Calculated properties

## Ti$_{3}$SiC in Cmcm, No. 63
r2SCAN results
bulk modulus: 174 GPa

## Li$_{2}$Ti$_{2}$VN$_{5}$ in C2, No. 5
r2SCAN results
volume: 9 Å³ per atom

## monoclinic NiMnTi2N4 in P2/c, monoclinic
r2SCAN results
remark: the magnetic order is undecided
largest atomic moment: 3.19 μB
magnetisation: 0.14 T

## Na$_{15}$Co$_{7}$O(CO$_{3}$)$_{14}$ in P$\bar{1}$, No. 2
r2SCAN+U results
energy of formation: -1.7 eV per atom

## Cd$_{2}$Nb$_{2}$O$_{6}$F in Fd$\bar{3}$m, No. 227
r2SCAN results
volume: 13 Å³ per atom

## Lu2Ta3ReRu8OsSn5 in I-4m2
r2SCAN results
calculated band gap: 0.0 eV

## CrN (chromium(III) nitride) in P$\bar{6}$m2, No. 187
r2SCAN results
volume: 8 Å³ per atom
experiment: CrN (Fm-3m): volume = 8.92 Å³/atom (diffraction)

## Co$_{2}$Ni$_{2}$PdAs in Cmcm, No. 63, (010) facet
r2SCAN results
surface energy: 0.9 J/m²

## ordered In$_{0.5}$Ga$_{0.5}$VO$_{3}$ in C2/m, No. 12
HSE06 results
calculated least direct gap: 2.38 eV
density: 5.60 g/cm³

## Sc2Hf4O11 in Amm2
r2SCAN results
volume: 11 Å³ per atom

## AgTiNS in Pmmn, No. 59
r2SCANh results
energy of formation: -1.1 eV per atom

## La$_{12}$CoNi$_{6}$ in Im$\bar{3}$, No. 204
r2SCAN results
volume: 27 Å³ per atom